DFT results

formula; space group; case; method; remark; result; expt.
manganese metal (Mn); I4̄3m; substitutional Cu dopant (site 1 of 4), 1 of 29 replaced; DFT (r2SCAN); doubtful; "DOS within ~0.4 eV of EF 0.829 states/eV per atom; spin polarisation of the electronic states near the Fermi level -3.91 %; net spin magnetization integrated over the cell 23 Bohr magnetons; maximum local spin moment 3.964 Bohr magnetons"; -
ZrMo2SiC4; P3m1; (11-20) surface, 5.1 Å film; DFT (r2SCAN); -; "nearest-neighbor distance averaged over all atoms 1.930 angstrom; film thickness (nucleus to nucleus) 3.957 angstrom; minimum distance between any two atoms 1.806 angstrom"; -
HgMgTe₄Zn₂; I4̄; -; DD-RSH-CAM; -; theoretical electronic band gap 1.91 eV; -
GeSi₅Y₄; C2/m; -; mBEEF; doubtful: it includes the strain energy of another functional's geometry; formation energy -0.66 eV per atom; -
vacancy-ordered double perovskite rubidium hexachlorostannate; -; -; HSE06@PBE; -; "theoretical largest gap near EF 3.851 eV; theoretical gap between the highest occupied and lowest unoccupied levels 3.851 eV"; optical gap = 4.42 eV (powder, diffuse reflectance)
Ti2NbCN2; I4/mmm; (110) surface, 8.6 Å film; DFT (r2SCAN); -; "nearest-neighbor distance averaged over all atoms 2.058 angstrom; film thickness (nucleus to nucleus) 6.813 angstrom; minimum distance between any two atoms 1.969 angstrom"; -
Al₂N₄SnZn; Pm; substitutional In on the Sn site, 1 of 4 replaced; DFT (r2SCAN); -; "a 5.310 angstrom; b-axis length 3.214 angstrom; unit-cell edge length c 5.591 angstrom; mean distance between the dopant and its 4 nearest neighbours 2.114 angstrom; lattice volume change on a per-atom basis 0.098 %"; -
In2PAs; Pmm2; neutral In vacancy (site 3 of 5), 32-atom cell; N12; doubtful; net spin magnetization integrated over the cell 0.947 Bohr magnetons; -
CrMnRh6; P4/mmm; -; DFT (r2SCAN); -; "DOS within ~0.4 eV of EF 1.099 states/eV per atom; spin polarisation of the electronic states near the Fermi level 29.14 %; maximum local spin moment 3.746 Bohr magnetons"; -
TiFeIrIn; F-43m; Ni substituting for Ir, 1 in 8; DFT (r2SCAN); -; "DOS within ~0.4 eV of EF 0.757 states/eV per atom; spin polarisation of the electronic states near the Fermi level -28.59 %; net spin magnetization integrated over the cell 13.87 Bohr magnetons; maximum local spin moment 2.481 Bohr magnetons"; -
TiPdGe; P-6m2; (11-20) surface, 10.6 Å film; DFT (r2SCAN); -; vacuum work function 4.40 eV; -
AlCr₁₂GaGe₂; Fm3̄; -; SevenNet-0 (machine-learned potential); -; mean atomic volume 12.1 Å^3/atom; -
DyNi2Ge2; I4/mmm; (100) surface, 4.0 Å film; DFT (r2SCAN); -; vacuum work function 4.23 eV; -
CoFe₆Mn₃Ni₆; I4mm; -; hybrid DFT (HSE06); -; theoretical electronic band gap 0.00 eV; -
AgCuIn2Se4; I-42m; -; HSEsol; -; theoretical electronic band gap 0.50 eV; AgCuIn2Se4 (alloy, I-42d): band gap = 1.14 eV (film, optical absorption)
AgCo₃PtRh; Cm; substitutional In on the Ag site, 1 of 6 replaced; DFT (r2SCAN); -; "DOS within ~0.4 eV of EF 0.815 states/eV per atom; spin polarisation of the electronic states near the Fermi level -60.66 %; maximum local spin moment 2.135 Bohr magnetons"; -
K₄Sb₂Zn(112̄0); R3̄m; d_slab = 14.8 Å; HSE12; -; ionization energy 3.43 eV; -
Ag₄Al₇; P1; neutral interstitial N, in the aluminum-rich limit, using a cell of 33 atoms; PET-OMat-S (machine-learned potential); -; ΔEf -0.74 eV; -
S₃Sc₄Se; P6₃/mmc; -; DFT (r2SCAN); -; DOS within ~0.4 eV of EF 0.455 states/eV per atom; -
Au₇Cu₂; P3̄1m; -; PET-OMAD-S (machine-learned potential); -; B0 159 GPa; -
GeHf₂O₈Sn; Cmm2; -; hybrid DFT (HSE06); -; "a 6.653 angstrom; b-axis length 6.661 angstrom; unit-cell edge length c 6.274 angstrom"; -
CdMg₃Te₆Zn₂; Cm; -; DFT (PBEsol); -; B0 41 GPa; -
NbRh; P4/mmm; -; DFT (r2SCAN); -; DOS within ~0.4 eV of EF 0.812 states/eV per atom; -
RhSn₄(101); P4/nbm; d_slab = 8.5 Å; r2SCAN+SOC; -; DOS within ~0.2 eV of EF 0.397 states/eV per atom; -